When IrBi2(001) surface (C2/m, no. 12) (slab thickness = 11.7 Å) is calculated with GGA-PBEsol, the density of electronic states g(E) within roughly 0.2 eV on either side of the Fermi level is 0.533 states/eV per atom.
When CeSb (Fm-3m) is calculated with LDA, the density of electronic states g(E) within roughly 0.2 eV on either side of the Fermi level is 5.385 states/eV per atom, the mean magnitude of the group velocity on the Fermi surface is 0.517 10⁵ m/s, the spin polarization ratio near the Fermi energy is 86.04 % and the largest atomic spin magnetic moment is 0.687 Bohr magnetons. Experiment gives CeSb (Fm-3m) an ordered moment of 2.06 μB (for Ce).
We ran GGA-PBEsol on the (010) surface of Ba2SnBi2 (Immm) (11.1 Å film) and found that its density of electronic states g(E) within roughly 0.2 eV on either side of the Fermi level is 0.511 states/eV per atom.
We ran GGA-PBEsol on TaAu2Cu(110) surface (P4mm, no. 99) (slab thickness = 8.1 Å) and found that its density of electronic states g(E) within roughly 0.2 eV on either side of the Fermi level is 0.697 states/eV per atom.
We ran OFR2 on PtCuAl (F-43m, no. 216) and found that its density of electronic states g(E) within roughly 0.2 eV on either side of the Fermi level is 0.358 states/eV per atom and its mean magnitude of the group velocity on the Fermi surface is 8.625 10⁵ m/s.
When Au5CuBi4(110) surface (I4, no. 79) (slab thickness = 18.2 Å) is calculated with GGA-PBEsol, the density of electronic states g(E) within roughly 0.2 eV on either side of the Fermi level is 0.455 states/eV per atom.
When a (110) slab of ZrCu2In (roughly 9 Å in thickness, outermost Cu sites occupied by Au) is calculated with r²SCAN, the density of electronic states g(E) within roughly 0.2 eV on either side of the Fermi level is 0.556 states/eV per atom.
When Ti2TaZn6(10-10) surface (P6/mmm, no. 191) (slab thickness = 6.3 Å) is calculated with r2SCAN+SOC, the density of electronic states g(E) within roughly 0.2 eV on either side of the Fermi level is 1.049 states/eV per atom.
When BaSr2Zn(110) surface (P4mm, no. 99) (slab thickness = 11.4 Å) is calculated with vdW-DF-cx (remark: doubtful), the density of electronic states g(E) within roughly 0.2 eV on either side of the Fermi level is 0.852 states/eV per atom.
We ran GGA-PBEsol on a (11-20) slab of SrRh2Zn (≈11-Å-thick layer with the outermost Rh substituted by Ru, indices in the ordered crystal's lattice basis) and found that its density of electronic states g(E) within roughly 0.2 eV on either side of the Fermi level is 1.125 states/eV per atom.
We ran HSE06 on LaRuIn (P-62m, no. 189) and found that its density of electronic states g(E) within roughly 0.2 eV on either side of the Fermi level is 0.575 states/eV per atom.
When a (001) slab of LaCuIn2 (≈11-Å-thick layer with the outermost In substituted by Ga, indices in the ordered crystal's lattice basis) is calculated with HSE06, the density of electronic states g(E) within roughly 0.2 eV on either side of the Fermi level is 0.579 states/eV per atom.
We ran r²SCAN on fluorite-type PtAl2(311) surface (Fm-3m, no. 225) (slab thickness = 14.2 Å) and found that its density of electronic states g(E) within roughly 0.2 eV on either side of the Fermi level is 0.413 states/eV per atom.
When the (10-11) surface of Ti2Pd2Sn (R-3m) (3.7 Å film) is calculated with r2SCAN+SOC, the density of electronic states g(E) within roughly 0.2 eV on either side of the Fermi level is 0.901 states/eV per atom, the largest atomic spin magnetic moment is 0.761 Bohr magnetons and the maximum absolute local orbital moment is 0.017 Bohr magnetons.
We ran r2SCAN-L on TiIn3 (I4/mmm, no. 139) and found that its density of electronic states g(E) within roughly 0.2 eV on either side of the Fermi level is 0.530 states/eV per atom and its mean magnitude of the group velocity on the Fermi surface is 4.391 10⁵ m/s.
When a 2D form of Hf2TiSe2Te4 (C2/m, no. 12) (2-layer slab) is calculated with rVV10, the density of electronic states g(E) within roughly 0.2 eV on either side of the Fermi level is 0.289 states/eV per atom.
When a sheet of V3S2 (I4/mmm) (2 layers) is calculated with rVV10, the density of electronic states g(E) within roughly 0.2 eV on either side of the Fermi level is 0.653 states/eV per atom.
When MgW4Ir5(110) surface (P4/mmm, no. 123) (slab thickness = 5.9 Å) is calculated with rev-vdW-DF2 (remark: doubtful), the density of electronic states g(E) within roughly 0.2 eV on either side of the Fermi level is 0.835 states/eV per atom.
When the (110) surface of V5Pd (C2/m) (11.4 Å film) is calculated with HSE06, the density of electronic states g(E) within roughly 0.2 eV on either side of the Fermi level is 0.583 states/eV per atom.
When TaNb2Co9(0001) surface (R-3m, no. 166) (slab thickness = 6.2 Å) is calculated with PBEsol+SOC, the density of electronic states g(E) within roughly 0.2 eV on either side of the Fermi level is 1.085 states/eV per atom, the largest atomic spin magnetic moment is 0.962 Bohr magnetons and the maximum absolute local orbital moment is 0.044 Bohr magnetons.
When the (100) surface of NiBi (Cmcm) (7.4 Å film) is calculated with r2SCAN+rVV10, the density of electronic states g(E) within roughly 0.2 eV on either side of the Fermi level is 0.753 states/eV per atom.
When TaCuZn2 (P4mm, no. 99) is calculated with HISS+SOC, the density of electronic states g(E) within roughly 0.2 eV on either side of the Fermi level is 0.306 states/eV per atom and the mean magnitude of the group velocity on the Fermi surface is 8.307 10⁵ m/s.
We ran HSE06 on Mg3La4Sc(110) surface (P4/mmm, no. 123) (slab thickness = 11.0 Å) and found that its density of electronic states g(E) within roughly 0.2 eV on either side of the Fermi level is 0.874 states/eV per atom.
When V5Ge(010) surface (Cmmm, no. 65) (slab thickness = 12.2 Å) is calculated with HSEsol+SOC, the density of electronic states g(E) within roughly 0.2 eV on either side of the Fermi level is 0.597 states/eV per atom.
We ran r²SCAN on ZrNb3N4 (P-6m2, no. 187) and found that its density of electronic states g(E) within roughly 0.2 eV on either side of the Fermi level is 0.218 states/eV per atom.
When a (100) slab of HfGeTe (roughly 10 Å in thickness, outermost Ge sites occupied by Sn) is calculated with HSE06 (remark: doubtful), the density of electronic states g(E) within roughly 0.2 eV on either side of the Fermi level is 0.183 states/eV per atom.
We ran HSE06 on ScZr2Au6(100) surface (C2/m, no. 12) (slab thickness = 6.5 Å) and found that its density of electronic states g(E) within roughly 0.2 eV on either side of the Fermi level is 0.457 states/eV per atom.
We ran r²SCAN on Nb6FeAs2(10-10) surface (P-62m, no. 189) (slab thickness = 18.3 Å) and found that its density of electronic states g(E) within roughly 0.2 eV on either side of the Fermi level is 0.705 states/eV per atom.
When Ti3Co2Au3 (P-62m) is calculated with HSEsol, the density of electronic states g(E) within roughly 0.2 eV on either side of the Fermi level is 0.512 states/eV per atom.
When the (100) surface of Y2Ni2Ga (Immm) (4.1 Å film) is calculated with HSE06, the density of electronic states g(E) within roughly 0.2 eV on either side of the Fermi level is 0.796 states/eV per atom.
When La2PdAs(001) surface (Cmcm, no. 63) (slab thickness = 6.5 Å) is calculated with GGA-PBEsol, the density of electronic states g(E) within roughly 0.2 eV on either side of the Fermi level is 0.896 states/eV per atom.
When Sc5IrNi4(101) surface (P4/mmm, no. 123) (slab thickness = 9.2 Å) is calculated with r2SCAN+rVV10, the density of electronic states g(E) within roughly 0.2 eV on either side of the Fermi level is 0.674 states/eV per atom.